First-principles data

* intermetallic Mn2Fe3Ni7 (No. 69), biaxially strained by +1% in the (001) plane, cell otherwise fixed: DFT (r2SCAN) density of states N(E) averaged over approximately EF ± 0.4 eV 0.646 states/eV per atom, spin polarisation in the vicinity of the Fermi level -53.15 %, max. atomic spin moment ms 3.430 μ_B
* AlPb2TaO6 (Pmm2), on the lattice of ScPb2TaO6: DFT (PBEsol) (remark: doubtful) harmonic average of the effective mass of holes over crystal directions 0.650 m_0
* tetragonal HfO2, +0.8% (001) biaxial strain: SevenNet-l3i5 (machine-learned potential) E_strained − E_unstrained 2.520 meV atom⁻¹, mean in-plane normal stress in the tension-positive convention 4.452 GPa
* In4P3As (No. 38): r2SCAN+rVV10 harmonic average of the effective mass of holes over crystal directions 0.153 m_0
* intermetallic NbV (No. 221), cell parameters taken from NbW: DFT (PBEsol) total magnetic moment per atom 0.00 μB/atom
* NaInO2 (sodium indium oxide) (No. 166), +2.4% (0001) biaxial strain: HSE06@PBE theoretical smallest valence-to-conduction band gap at the same k-point 3.156 eV [experimental value: unstrained NaInO2 (rhombohedral delafossite, R-3m): band gap = 3.9 eV (powder, diffuse reflectance spectroscopy)]
* MnFePtNi5 (P4/mmm): optB88-vdW density of states N(E) averaged over approximately EF ± 0.2 eV 0.767 states/eV per atom, spin polarisation in the vicinity of the Fermi level -34.31 %, max. atomic spin moment ms 3.164 μ_B
* GaAlBN3 (No. 156): HSEsol theoretical smallest valence-to-conduction band gap at the same k-point 4.676 eV
* SnGeO2 (No. 129), biaxially strained by +1.6% in the (001) plane, cell otherwise fixed: r2SCAN+rVV10 E_strained − E_unstrained 5.087 meV atom⁻¹, mean in-plane normal stress in the tension-positive convention 3.512 GPa
* K2CdZnP2 (P-6m2): DFT (r2SCAN) volume per atom 26.1 Å³ per atom
* Mn3InC (manganese indium carbide) (No. 221): DFT (PBE) (remark: doubtful) volume per atom 12.2 Å³ per atom
* intermetallic Ni3Al4 (No. 12), -1.6% uniaxial deformation along [100]: DFT (PBEsol) volume per atom 13.9 Å³ per atom